Computed values

formula	symmetry	system	theory	remark	result	experiment
N2 Ta1 Zr3	#63	(332) facet	DFT-r2SCAN	-	work function 3.27 eV	-
Mg5Al2	Ibam	(112) surface	DFT-r2SCAN	-	surface energy 0.76 J/m²	-
Fe5Ga	Cmmm	interstitial H	DFT-r2SCAN	-	binding energy of one added H atom -0.15 eV; volume that one added H atom takes up 2.1 Å³; change of the cell's net moment with one H atom added -0.20 μB; net moment lost on adding one H atom 0.20 μB	-
As3 Ge1 In1 Zn1	#122	-	DFT-r2SCAN	-	volume 24.4 Å³ per atom	-
O4 Pb1 Zr1	#88	(114) facet	r2SCAN+rVV10	-	surface energy 1.27 J/m²	-
Ga1 Mn6 Sc1 Sn5	#187	-	DFT-r2SCAN	-	shear modulus 52 GPa; Young's modulus 125 GPa	-
Bi1 Ca2 Mn1 O6	#36	-	the spin-polarised Bethe-Salpeter equation (on G0W0's levels from HSE06)	-	energy of the lowest d-d exciton by the Bethe-Salpeter equation 1.47 eV	-
Sr3Ga3N5	P-1	-	DFT-r2SCAN	-	bulk modulus 103 GPa	-
Cu2CdGeTeS3	Cm	Mn on Ge's site	r2SCAN, against HSE06's band edges	-	defect's acceptor level, above the valence-band top 0.64 eV; defect's deepest level, from the nearer band edge 0.57 eV	-
La2 O9 Si3	#176	-	PBE0	-	formation energy -3.25 eV per atom	-
Zn2In2S5	R3m	-	DFT-HSE06	-	theoretical band gap 0.86 eV	band gap = 2.5 eV (IIIa, 300 K, direct, E perpendicular to c, reflection)
wurtzite GaP	-	-	DFT-HSE06	-	theoretical band gap 2.12 eV	GaP (P63mc): band gap = 2.19 eV (nanostructure, film, 10 K, photoluminescence excitation)
Zr35Ti36MnAl36	R-3m	-	DFT-r2SCAN	-	density 4.95 g/cm³; energy above competing phases 44 meV/atom; cohesive energy 4.99 eV/atom; states at Fermi level 0.89 per eV per atom	-
chalcopyrite ZnSiP2	-	start: r²SCAN	G₀W₀@r2SCAN	-	least direct gap by G0W0 from r2SCAN 2.15 eV; excess of the least direct gap over the band gap by G0W0 from r2SCAN 0.00 eV	smallest direct gap = 2.98 eV (chalcopyrite, A transition, pseudodirect material)
defect chalcopyrite HgGa2Te4	-	-	DFT-r2SCAN	-	volume 32.7 Å³ per atom	-
Ga1 Si1 Te1	#166	-	DFT-r2SCAN	-	bulk modulus 25 GPa	-
MoAlSi	P3212	-	DFT-r2SCAN	-	density 5.90 g/cm³; energy above competing phases 17 meV/atom; cohesive energy 5.03 eV/atom; states at Fermi level 0.54 per eV per atom	-
AgCu2SbTe4	I-42m	neutral Te vacancy	r2SCAN+rVV10	-	change of the net moment by a vacancy 0.00 μB	-
Cd1 Ga4 Sb4 Se1	#160	(10-11) facet	r2SCAN+rVV10	-	surface energy 0.76 J/m²	-
Ba2 In2 Sb3	#12	-	r2SCAN+rVV10	-	formation energy -0.81 eV per atom	-
Cr3 Si1 Ta2	#194	(11-21) facet, non-spin-polarized	DFT-r2SCAN	-	surface energy 3.41 J/m²	-
CsCl-type CeHg	-	(310) facet	DFT-r2SCAN	-	surface energy 1.01 J/m²	-
Ag3SbS3	P21/c	-	the study of doping limits (r2SCAN+rVV10, against HSE06's band edges)	-	n-type doping limit below the conduction-band bottom 0.81 eV; p-type doping limit above the valence-band top 0.17 eV; lower doping limit 0.17 eV	-
Sn5Se6	R-3m	-	r2SCAN+rVV10	-	shear modulus 15 GPa; Young's modulus 41 GPa	-
Cu2 Se4 Sn1 Zn1	#121	-	DFT-PBEsol	-	mean surface energy of the equilibrium shape 0.433 J/m²; share of the equilibrium shape on its main form of face 27 %; flatness of the equilibrium shape 1.26; elongation of the equilibrium shape 1; sphericity of the equilibrium shape 0.95; formation energy of a 5 nm particle -0.282 eV per atom	-
Fe5 Ir4	#139	-	DFT-r2SCAN	-	shear modulus 96 GPa; Young's modulus 252 GPa	-
InSiSe3	R-3	-	DFT-r2SCAN	-	binding energy of a hydrogen-like donor 21.2 meV; orbital radius of a hydrogen-like donor 30.3 Å; static permittivity that screens a point charge 11.5	-
Ca8 O38 Sb1 Ta11	#3	(012) facet	DFT-r2SCAN	perhaps lowered by a distortion	surface energy 1.11 J/m²	-
stannite Cu2ZnGeS4	-	-	an optimally tuned hybrid with spin-orbit coupling	-	theoretical band gap 1.77 eV	band gap = 2.25 eV (stannite, 300 K, direct)
Cr1 Hf7 O32 Zr8	#121	-	PBE0	-	theoretical band gap 4.86 eV	-
Ag2 Cd1 S2 Se2 Sn1	#5	N_S	the study of a defect (r2SCAN+rVV10, against HSE06's band edges)	-	defect's formation energy in mid-gap, under the growth that favours it 3.43 eV	-
Al1 O4 Ta1	#60	(010) facet, atoms: as cut	r2SCAN+rVV10	-	semilocal ionisation energy 5.98 eV; semilocal electron affinity 2.07 eV	-